Computed values

Crystal, Symmetry, Case, measured, Theory, Remark, Result
SnI2 (tin diiodide), -, freestanding sheet, -, DFT (PBE), -, ionisation energy 6.00 eV
cubic BaZrO3, Pm-3m, -, "highest zone-centre phonon 516 cm⁻¹ (cubic perovskite, single crystal, infrared reflectivity with Kramers-Kronig analysis)", revPBE, without LO-TO splitting, highest-frequency Γ mode without LO–TO splitting 461 cm⁻¹
spinel Y2CdS4, Fd-3m, at 1 GPa, -, DFT-LDA, -, average electron effective mass 0.20 m_0
EuPdSn, Pnma, -, -, PBE+U, -, magnetization M 2.39 μB/atom
C2 Ge1 Si2 Sn1, "Imm2, No. 44", -, -, DFT (PBEsol), -, volume per atom 15.4 A^3/atom
Mo2SSe3, -, "sheet, +1.5% biaxial strain in its plane", -, CHGNet 0.3.0 (machine-learned potential), -, "total energy per atom referenced to zero strain 5.741 meV atom⁻¹; average in-plane stress σ_2D (+ tensile, − compressive) 1.859 N/m"
Al2 O6 Sr1 Ti1, "P4/mmm, No. 123", -, -, r2SCAN meta-GGA, -, m_h* (harmonic average over directions) 0.666 m_0
Au2 Cu1 Zr6, "C2/m, No. 12", +3.6% [010]/[100] shear strain, -, DFT (PBE), -, DOS within ~0.2 eV of E_F 0.591 states/eV per atom; total energy per atom referenced to zero strain 4.382 meV atom⁻¹; σ_shear 1.846 GPa
ordered Ta0.25Nb0.75Co2, "R3m, No. 160", +1% (0001) biaxial strain, -, DFT (PBE), -, perpendicular strain ε_⊥ along the (0001) normal -0.667 %
SnO, -, sheet, -, r2SCAN meta-GGA, -, average electron effective mass 0.96 m_0
Mo2 S3 Se5 W2, "P3m1, No. 156", under an applied pressure of 4 GPa, -, PET-OMAD-S+D3(BJ) (machine-learned potential), -, volume per atom 17.0 A^3/atom
chalcopyrite beryllium silicon nitride, -, -, -, DFT (PBEsol), -, "computed direct gap E_g,dir 3.413 eV"
K2SnAs2, Ibam, -, -, SCAN, -, computed VBM–CBM gap 1.24 eV
ordered Sb2S1.5Te1.5, "C2/m, No. 12", -, -, MACE-MPA-0+D3(BJ) (machine-learned potential), -, Voigt–Reuss–Hill shear modulus 11.78 GPa; VRH Young's modulus 31.03 GPa; Voigt-Reuss-Hill Poisson ratio ν_VRH 0.317; longitudinal wave speed c_L in a polycrystal 2.801 km s⁻¹; transverse wave speed c_T in a polycrystalline solid 1.450 km s⁻¹; Debye temperature derived from elastic moduli 158.0 K
1T-tin(IV) sulfide, -, -0.8% (0001) biaxial strain, -, DFT-LDA, -, total energy per atom referenced to zero strain 1.347 meV atom⁻¹; average of the two in-plane principal stresses (tension taken as positive) -1.260 GPa
ordered Sn0.2Si0.8C, "I-4, No. 82", -, -, r2SCAN meta-GGA, without LO-TO splitting, highest-frequency Γ mode without LO–TO splitting 828 cm⁻¹
In2 P1 Te1, "Imma, No. 74", under an applied pressure of 4 GPa, -, r2SCAN+D3(BJ), -, DOS within ~0.2 eV of E_F 0.176 states/eV per atom
ordered Hg0.2Zn0.8S, "R3m, No. 160", -, -, DFT (PBEsol), -, bulk elastic modulus 74 GPa
Ag5 In4 Sn1, "Cm, No. 8", -2% (010) biaxial strain, -, r2SCAN meta-GGA, -, volume per atom 21.4 A^3/atom
Cd3 Mg3 S4 Se2, "Cm, No. 8", +1.12% [010]/[001] shear strain, -, AM05, doubtful, average electron effective mass 0.26 m_0
AlN (aluminium nitride), "P6_3/mmc, No. 194", -0.75% uniaxial deformation along [11-20], -, PBEsol+D3, -, lowest Γ-point phonon frequency excluding acoustic modes (imaginary reported as negative) 205.6 cm⁻¹
Ba1 Hf2 O6 Sr1, "P4/mmm, No. 123", -, -, PW91, -, "computed direct gap E_g,dir 3.892 eV"
ZrO2 (zirconium oxide), "Pca2_1, No. 29", "+1.6% strain along [001], no Poisson relaxation", "unstrained ZrO2 (monoclinic, P21/c): smallest direct gap 5.3 eV (electron energy loss spectroscopy)", BLYP, -, "computed direct gap E_g,dir 3.953 eV"
ordered Sc0.5In0.5N, "Fd-3m, No. 227", -, -, SevenNet-l3i5+D3(BJ) (machine-learned potential), -, volume per atom 12.0 A^3/atom